Computed values

DFT-PBE predicts that WGe2SiO8 (space group Immm) (-1.2% biaxial strain in the (001) plane) has an a of 5.895 angstrom, a unit cell dimension b of 6.202 angstrom, a unit-cell parameter c of 6.392 angstrom, a density of 6.894 g/cm³, an average nearest-neighbor distance of 1.864 angstrom and a shortest center-to-vertex distance in the O coordination polyhedron of 1.774 angstrom.
DFT-PBE gives Zn3Si2GeN6 (space group P31m) an a of 5.403 angstrom, a unit-cell parameter c of 5.296 angstrom, a density of 5.072 g/cm³, an average nearest-neighbor distance of 1.812 angstrom, a shortest center-to-vertex distance in the Ge coordination polyhedron of 1.784 angstrom and a first-shell Ge bond distance (max.) of 1.784 angstrom.
DFT-PBE predicts that NbWV2O8 (space group P2/m) (+1% uniaxial strain along [100]) has an a of 4.795 angstrom, a unit cell dimension b of 2.931 angstrom, a unit-cell parameter c of 9.436 angstrom, a density of 6.345 g/cm³, an average nearest-neighbor distance of 1.973 angstrom and a shortest center-to-vertex distance in the V coordination polyhedron of 1.960 angstrom.
rev-vdW-DF2 predicts that ordered W0.25Mo0.75Se2 (space group Pmm2, orthorhombic) (biaxial ε_∥ = -2.4%, (010) plane) has an a of 3.223 angstrom, a unit cell dimension b of 13.23 angstrom, a unit-cell parameter c of 5.583 angstrom, a density of 7.699 g/cm³, an average nearest-neighbor distance of 2.524 angstrom and a shortest center-to-vertex distance in the Mo coordination polyhedron of 2.522 angstrom.
DFT-PBEsol gives LiSbSe2 (space group P3m1, trigonal) an a of 4.738 angstrom, a unit-cell parameter c of 5.769 angstrom, a density of 4.245 g/cm³ and an average nearest-neighbor distance of 2.637 angstrom.
Measurements on RuSc (B2, Pm-3m) at ambient pressure find a density of 7.4 g/cm³. Measurements on RuSc (Pm-3m) at ambient pressure find a = 3.203 Å (diffraction). DFT-PBEsol predicts that B2 RuSc (pressure: 4 GPa) has an a of 3.144 angstrom, a density of 7.803 g/cm³, an average nearest-neighbor distance of 2.723 angstrom, a shortest center-to-vertex distance in the Ru coordination polyhedron of 2.723 angstrom, a first-shell Ru bond distance (max.) of 2.723 angstrom and a dilatation ΔV/V of -2.394 %.
PBE+D3(BJ) gives Mo2WS6 (space group Cm, monoclinic) (-1.5% [010] uniaxial strain) an a of 15.09 angstrom, a unit cell dimension b of 3.107 angstrom, a unit-cell parameter c of 7.056 angstrom, a density of 6.134 g/cm³, an average nearest-neighbor distance of 2.394 angstrom and a shortest center-to-vertex distance in the W coordination polyhedron of 2.397 angstrom.
DFT-PBEsol gives a sheet of HfZrS4 (+1.6% uniaxial strain along a shortest lattice vector) an a of 3.671 angstrom, a unit cell dimension b of 6.235 angstrom, an average nearest-neighbor distance of 2.531 angstrom, a vertical height h between the lowest and highest atoms of 2.877 angstrom, a shortest center-to-vertex distance in the Hf coordination polyhedron of 2.521 angstrom and a first-shell Hf bond distance (max.) of 2.539 angstrom.
DFT-PBE gives NbHf3N4 (space group P-1, triclinic) (C2/m-ordered, unlike-pair fraction 42%) an a of 3.180 angstrom, a unit cell dimension b of 5.497 angstrom, a unit-cell parameter c of 5.578 angstrom, a density of 12.38 g/cm³ and an average nearest-neighbor distance of 2.229 angstrom.
DFT-PBE predicts that AlTi2La3O9 (space group P-3m1, trigonal) has an a of 5.528 angstrom, a unit-cell parameter c of 6.781 angstrom, a density of 6.324 g/cm³, an average nearest-neighbor distance of 2.085 angstrom, a shortest center-to-vertex distance in the Al coordination polyhedron of 1.899 angstrom and a first-shell Al bond distance (max.) of 1.899 angstrom.
PBE+D3(BJ) predicts that In2SeS (space group R3m) (+1.5% uniaxial strain along [0001]) has an a of 3.952 angstrom, a unit-cell parameter c of 24.90 angstrom, a density of 5.040 g/cm³, an average nearest-neighbor distance of 2.598 angstrom, a shortest center-to-vertex distance in the S coordination polyhedron of 2.555 angstrom and a first-shell S bond distance (max.) of 2.555 angstrom.
DFT (r2SCAN) gives ordered Mg0.2Zn0.8O (space group R-3m, rhombohedral) (biaxial ε_∥ = -1.5%, (0001) plane) an a of 2.969 angstrom, a unit-cell parameter c of 37.29 angstrom, a density of 6.402 g/cm³, an average nearest-neighbor distance of 2.112 angstrom, a shortest center-to-vertex distance in the Zn coordination polyhedron of 2.123 angstrom and a first-shell Zn bond distance (max.) of 2.133 angstrom.
DFT-PBEsol predicts that ordered Ga0.25Al0.75N (space group Pm, monoclinic) (biaxial ε_∥ = -1%, (010) plane) has an a of 4.993 angstrom, a unit cell dimension b of 3.151 angstrom, a unit-cell parameter c of 5.364 angstrom, a density of 4.066 g/cm³, an average nearest-neighbor distance of 1.888 angstrom and a shortest center-to-vertex distance in the N coordination polyhedron of 1.871 angstrom.
Measurements on TiSrO3 (Pm-3m) at ambient pressure find a density of 5.123 g/cm³ (298 K). DFT-PBEsol predicts that TiSrO3 (space group Amm2, orthorhombic) (pressure: 4.5 GPa) has an a of 3.866 angstrom, a unit cell dimension b of 5.468 angstrom, a unit-cell parameter c of 5.468 angstrom, a density of 5.272 g/cm³, an average nearest-neighbor distance of 2.089 angstrom and a shortest center-to-vertex distance in the Sr coordination polyhedron of 2.727 angstrom.
Experimentally, GeSe (Fm-3m) has a = 5.73 Å (high-temperature cubic B1). Experimentally, GeSe (orthorhombic, Pnma) has a density of 5.6 g/cm³ (298 K). DFT-PBEsol predicts that rock-salt GeSe (space group Fm-3m) has an a of 5.558 angstrom, a density of 5.865 g/cm³ and an average nearest-neighbor distance of 2.779 angstrom.
DFT (r2SCAN) gives PdRbCsBr5Cl (space group Imm2, orthorhombic) an a of 7.412 angstrom, a unit cell dimension b of 7.466 angstrom, a unit-cell parameter c of 10.64 angstrom, a density of 4.287 g/cm³ and an average nearest-neighbor distance of 2.732 angstrom.
DFT-PBE predicts that ordered In0.5Al0.5P0.5As0.5 (space group Pmm2, orthorhombic) (biaxial ε_∥ = +3%, (001) plane) has an a of 4.229 angstrom, a unit cell dimension b of 4.258 angstrom, a unit-cell parameter c of 5.657 angstrom, a density of 4.038 g/cm³, an average nearest-neighbor distance of 2.502 angstrom and a shortest center-to-vertex distance in the As coordination polyhedron of 2.511 angstrom.
DFT-PBEsol gives Sn2Mn3V3 (space group P-6m2, hexagonal) an a of 5.496 angstrom, a unit-cell parameter c of 4.307 angstrom, a density of 8.182 g/cm³, an average nearest-neighbor distance of 2.532 angstrom, a shortest center-to-vertex distance in the V coordination polyhedron of 2.440 angstrom and a first-shell V bond distance (max.) of 3.055 angstrom.
DFT-PBEsol gives In2BiYO6 (space group P-3m1, trigonal) (biaxial ε_∥ = +3%, (0001) plane) an a of 3.781 angstrom, a unit-cell parameter c of 12.06 angstrom, a density of 6.934 g/cm³, an average nearest-neighbor distance of 2.156 angstrom, a shortest center-to-vertex distance in the In coordination polyhedron of 2.064 angstrom and a first-shell In bond distance (max.) of 2.184 angstrom.
DFT-PBEsol gives ordered NiGe0.5Si0.5 (space group Pmc2_1, orthorhombic) (-3.6% [100] uniaxial strain) an a of 3.297 angstrom, a unit cell dimension b of 5.701 angstrom, a unit-cell parameter c of 5.286 angstrom, a density of 7.290 g/cm³, an average nearest-neighbor distance of 2.292 angstrom and a shortest center-to-vertex distance in the Si coordination polyhedron of 2.268 angstrom.
DFT (r2SCAN) gives Al6CuPt2 (space group P-3m1, trigonal) (pressure: 2 GPa) an a of 4.088 angstrom, a unit-cell parameter c of 10.22 angstrom, a density of 6.912 g/cm³, an average nearest-neighbor distance of 2.506 angstrom, a shortest center-to-vertex distance in the Al coordination polyhedron of 2.481 angstrom and a first-shell Al bond distance (max.) of 2.982 angstrom.
DFT-PBE predicts that Hf3CN2 (space group P-3m1, trigonal) (biaxial ε_∥ = -1.6%, (0001) plane) has an a of 3.196 angstrom, a unit-cell parameter c of 8.022 angstrom, a density of 13.47 g/cm³, an average nearest-neighbor distance of 2.261 angstrom, a shortest center-to-vertex distance in the N coordination polyhedron of 2.256 angstrom and a first-shell N bond distance (max.) of 2.315 angstrom.
DFT-PBE gives CoIrTbP2 (space group P3_221, trigonal) an a of 6.396 angstrom and a unit-cell parameter c of 6.985 angstrom.
Experimentally, Zn8Cu5 (I-43m) has a = 8.85 Å (gamma-brass). DFT-PBE gives gamma-Zn8Cu5 an a of 8.883 angstrom, a density of 7.966 g/cm³ and an average nearest-neighbor distance of 2.547 angstrom.